CuInTe2 in R3m by HSE06 => min. optical phonon freq. at Γ (imag. as negative) 33.49 cm⁻¹
NiZn$_8$ in I4/mmm by PBEsol => V/N 13.2 Å³/atom
dicobalt carbide (Co$_2$C) in Pnnm, (001) in-plane biaxial strain of -0.75% by r2SCAN (remark: without LO-TO splitting) => highest Γ-point phonon frequency 698 cm⁻¹
Fr$_2$Tl$_3$InCl$_6$ in Amm2 by HISS+SOC => computed minimum vertical band gap 3.366 eV
copper(II) oxide (CuO) in P4$_2$/mmc, -2.4% uniaxial strain parallel to [100] by LDA => V/N 10.1 Å³/atom; vs experiment: unstrained CuO (C2/c): volume 9.85 Å³/atom (diffraction)
CsBaAs in P4/nmm by PBEsol (remark: doubtful) => average high-frequency dielectric constant 7.082, static refractive index n(0) averaged over directions 2.661
NaTlSSe in I2$_1$2$_1$2$_1$ by r2SCAN => direction-averaged hole mass m$_h$ (harmonic mean) 0.551 m0
WTi$_3$N$_4$ in P3m1 by HSE06 => min. optical phonon freq. at Γ (imag. as negative) 65.27 cm⁻¹